Computed values

1. beta-ferrous selenide [P4/nmm]: r2SCANh calculated minimum direct energy gap 1.54 eV
2. B1 strontium monosulfide, at the r2SCAN+rVV10 geometry: CAM-B3LYP calculated VBM–CBM gap 6.31 eV; vs lab value: band gap 4.32 eV (an indirect gap, at an unstated temperature)
3. crocoite (lead(II) chromate): r2SCAN+rVV10 E_coh 4.84 eV/atom; vs lab value: cohesive energy 2519.2 kJ/mol (298 K)
4. Nd3Ni13B2 [P6/mmm]: vdW-DF-cx atomic volume 12.9 Å3/atom; vs lab value: volume 13.14 Å³/atom (diffraction)
5. cristobalite-type boron orthophosphate [I-4]: PBE+D3 atomic volume 10.6 Å3/atom; vs lab value: volume 10.38 Å³/atom (diffraction)
6. Nb2AlC MAX phase [P63/mmc]: RPBE aggregate shear modulus 112 GPa, orientation-averaged Young's modulus 275 GPa, polycrystalline Poisson's ratio ν 0.226, elastic modulus C11 303 GPa, elastic modulus C12 86.1 GPa, elastic modulus C13 111 GPa; vs lab value: shear modulus 117 GPa (polycrystal, ultrasonic speeds of sound), Young's modulus 286 GPa, Poisson's ratio 0.21
7. rutile manganous fluoride [P42/mnm]: RPBE elastic modulus C33 137 GPa, elastic modulus C44 24.5 GPa, elastic modulus C66 54.9 GPa; vs lab value: C33 169.1 GPa (single crystal, 200 K, ultrasonic velocity), C44 32.01 GPa (single crystal, 200 K, ultrasonic velocity), C66 74.42 GPa (single crystal, 200 K, ultrasonic velocity)
8. orthorhombic lead dichloride, at the r2SCAN+rVV10 geometry: DD-r2SCANH with spin-orbit coupling calculated minimum direct energy gap 5.04 eV; vs lab value: band gap 4.88 eV (orthorhombic, 298 K)
9. half-Heusler HfNiSn [F-43m]: vdW-DF-cx bulk modulus K 140 GPa
10. Sm2Mn3Sb4S12 [C2/m]: LAK ΔE_f -1.03 eV/atom
11. cubic perovskite rubidium trifluoromanganate: r2SCAN+D4 spin moment of manganese 4.22 Bohr magnetons
12. hexagonal PtPb: LAK atomic volume 24.6 Å3/atom; vs lab value: volume 21.49 Å³/atom (diffraction)